First-principles data

In experiments on undoped LuPO4 (I41/amd), the band gap is 8.3 eV. With r2SCAN, we obtain for the point defect Mg_Lu in scheelite LuPO4 (substituted fraction x = 1/4) a theoretical widest gap near the Fermi level of 6.595 eV and a theoretical gap between filled and empty levels of 0.000 eV.
With SCAN+rVV10, we obtain for the point defect Cd_Bi (site 2 of 2) in LaScBi2O6 [R3, #146] (substituted fraction x = 1/6) a theoretical widest gap near the Fermi level of 2.245 eV and a theoretical gap between filled and empty levels of 0.276 eV.
Experiment gives SnS2 (P-3m1) a band gap of 2.28 eV (single crystal, p-type, halogen-free vapor transport, 5% excess sulfur). With DD-r2SCANH, we obtain for SnS2 [Fd-3m, #227] a theoretical widest gap near the Fermi level of 2.406 eV and a theoretical gap between filled and empty levels of 2.406 eV.
With B1WC, we obtain for In2Al2PAs3 [P3m1, #156] a theoretical widest gap near the Fermi level of 1.351 eV and a theoretical gap between filled and empty levels of 1.351 eV.
With TM, we obtain for Pd substituting for Ge in ZnGeO3 [Pnma] (1 in 8) a theoretical widest gap near the Fermi level of 1.983 eV and a theoretical gap between filled and empty levels of 1.983 eV.
Calculations on In4AlAs3Sb2 [P1, #1] with HSE06 yield a theoretical widest gap near the Fermi level of 0.277 eV and a theoretical gap between filled and empty levels of 0.277 eV.
Calculations on a neutral O interstitial in SrPbSe2 [R-3m] (28-atom cell) with HSE06 yield a theoretical widest gap near the Fermi level of 2.064 eV and a theoretical gap between filled and empty levels of 2.064 eV.
With SOGGA, we obtain for the neutral point defect V_As (site 4 of 5) in In2Al5P2As5 [Cm, #8] (periodic cell with 42 atoms) (remark: doubtful) a theoretical widest gap near the Fermi level of 0.410 eV.
With HSE06, we obtain for the point defect Cd_Al (site 1 of 3) in GaAl5As6 [C222, #21] (substituted fraction x = 1/10) a theoretical widest gap near the Fermi level of 1.726 eV and a theoretical gap between filled and empty levels of 0.000 eV.
With r2SCAN+D3(BJ), we obtain for Te substituting for S in AgCd2TlS4 [I-42m] (1 in 16) a theoretical widest gap near the Fermi level of 0.560 eV and a theoretical gap between filled and empty levels of 0.535 eV.
Calculations on the neutral point defect V_O (site 1 of 2) in BaSrW2O8 [I-4m2, #119] (periodic cell with 36 atoms) with DD-RSH-CAM+SOC yield a theoretical widest gap near the Fermi level of 5.112 eV and a theoretical gap between filled and empty levels of 5.112 eV.
With HSE06, we obtain for CaZnHf2N4 [Cmcm, #63] a theoretical widest gap near the Fermi level of 1.607 eV and a theoretical gap between filled and empty levels of 1.607 eV.
When undoped Ba5Nb4O15 (layered perovskite, P-3m1) is measured, the band gap is 3.85 eV. Calculations on Ru substituting for Nb (6-fold site) in Ba5Nb4O15 [P-3m1] (1 in 4) with PBEsol0 (remark: doubtful) yield a theoretical widest gap near the Fermi level of 3.055 eV.
Calculations on the point defect C_Sn in Si4Ge3Sn [C2, #5] (substituted fraction x = 1/6) with PBE0+SOC yield a theoretical widest gap near the Fermi level of 1.352 eV and a theoretical gap between filled and empty levels of 1.352 eV.
Calculations on Cd3ZnSSe3 [Pm, #6] with r2SCAN yield a theoretical widest gap near the Fermi level of 1.132 eV and a theoretical gap between filled and empty levels of 1.132 eV.
Calculations on Ba3Ru2NiO9 [P-3m1, #164] with HSE06 (remark: not the ground state) yield a theoretical widest gap near the Fermi level of 1.814 eV, a theoretical gap between filled and empty levels of 1.814 eV and a largest spin moment on one atom of 1.784 μB.
With PBEsol, we obtain for the point defect Bi_Sr in SrCa3O4 [Pm-3m, #221] (substituted fraction x = 1/4) (remark: doubtful: the moment doesn't fit the electron count, so bands are partly filled on this k-mesh) a theoretical widest gap near the Fermi level of 2.531 eV and a theoretical gap between filled and empty levels of 0.000 eV.
With DSH, we obtain for the point defect Cl_Se (site 2 of 3) in InGa3TeSe3 [P3m1, #156] (substituted fraction x = 1/12) (remark: doubtful) a theoretical widest gap near the Fermi level of 0.497 eV, a net spin moment of the cell of 0.000 μB and a largest spin moment on one atom of 0.000 μB.
Experimentally, undoped YVO4 (I41/amd) has a band gap of 3.8 eV. Calculations on the point defect Na_Y in fergusonite YVO4 (substituted fraction x = 1/4) with B3PW91 yield a theoretical widest gap near the Fermi level of 3.712 eV, a theoretical gap between filled and empty levels of 0.000 eV, a net spin moment of the cell of 0.000 μB and a largest spin moment on one atom of 0.166 μB.
With optB86b-vdW, we obtain for In3Al3B2N8 [Cmm2, #35] a theoretical widest gap near the Fermi level of 1.181 eV and a theoretical gap between filled and empty levels of 1.181 eV.
With HSE06, we obtain for Zn substituting for Cu in BaYCuTe3 [Cmcm] (16.7% Zn) a theoretical widest gap near the Fermi level of 1.207 eV and a theoretical gap between filled and empty levels of 0.000 eV.
Experiment gives undoped Sr3V2O8 (R-3m) a band gap of 3.45 eV (powder, 295 K, UV-visible diffuse reflectance). Calculations on the point defect Nb_Sr (10-fold site) in palmierite-type Sr3V2O8 (substituted fraction x = 1/6) with DD-r2SCANH (remark: doubtful) yield a theoretical widest gap near the Fermi level of 2.485 eV and a theoretical gap between filled and empty levels of 2.485 eV.
With HSE06+D3(BJ), we obtain for the point defect Ga_Zr in Hf2Zr2VS10 [C2/m, #12] (substituted fraction x = 1/4) a theoretical widest gap near the Fermi level of 1.558 eV, a theoretical gap between filled and empty levels of 1.558 eV, a net spin moment of the cell of 1 μB and a largest spin moment on one atom of 1.053 μB.
When YScO3 (amorphous) is measured, the band gap is 6.0 eV (film). With r2SCAN, we obtain for the point defect Ba_Y in YScO3 [Imma, #74] (substituted fraction x = 1/6) a theoretical widest gap near the Fermi level of 4.022 eV and a theoretical gap between filled and empty levels of 0.141 eV.
As measured, undoped Pb3O4 (red lead, P42/mbc) has a band gap of 2.14 eV. Calculations on the point defect Be_Pb (site 2 of 2) in Pb3O4 [Pbam, #55] (substituted fraction x = 1/12) with PBE0 yield a theoretical widest gap near the Fermi level of 2.854 eV and a theoretical gap between filled and empty levels of 2.854 eV.
With HISS, we obtain for the neutral point defect V_As (next to 1 Ga and 3 In) in In6GaP4As3 [Cm, #8] (periodic cell with 42 atoms) (remark: doubtful: the moment doesn't fit the electron count, so bands are partly filled on this k-mesh) a theoretical widest gap near the Fermi level of 0.578 eV, a theoretical gap between filled and empty levels of 0.000 eV, a net spin moment of the cell of 0.511 μB and a largest spin moment on one atom of 0.078 μB.
Calculations on K substituting for Na (site 3 of 3) in Na5NpO6 [C2/m] (1 in 15) with DD-RSH-CAM yield a theoretical widest gap near the Fermi level of 5.638 eV and a theoretical gap between filled and empty levels of 5.638 eV.
Calculations on Te substituting for P (next to 4 Al) in In2Al5P3As4 [R3m] (1 in 9) with HSE06 yield a theoretical widest gap near the Fermi level of 1.749 eV and a theoretical gap between filled and empty levels of 0.000 eV.
Calculations on the neutral point defect V_O (next to 3 Sn and 1 Zn) in Sn2ZnO3 [Pmmn, #59] (periodic cell with 24 atoms) with r2SCAN+rVV10 yield a theoretical widest gap near the Fermi level of 0.441 eV and a theoretical gap between filled and empty levels of 0.441 eV.
With HSE06, we obtain for the neutral point defect V_Zn (site 1 of 2) in MgCdZn2Te4 [Pm, #6] (periodic cell with 32 atoms) (remark: doubtful: the moment doesn't fit the electron count, so bands are partly filled on this k-mesh) a theoretical widest gap near the Fermi level of 1.837 eV, a theoretical gap between filled and empty levels of 0.000 eV, a net spin moment of the cell of 1.5 μB and a largest spin moment on one atom of 0.185 μB.
Calculations on the point defect Sb_V in Y2VO5 [C2/c, #15] (substituted fraction x = 1/4) with revM11 (remark: doubtful) yield a theoretical widest gap near the Fermi level of 8.625 eV.
With SCAN0, we obtain for the point defect Li_Na in Na2Ba2UO2S4 [P-1, #2] (substituted fraction x = 1/8) a theoretical widest gap near the Fermi level of 3.598 eV and a theoretical gap between filled and empty levels of 3.598 eV.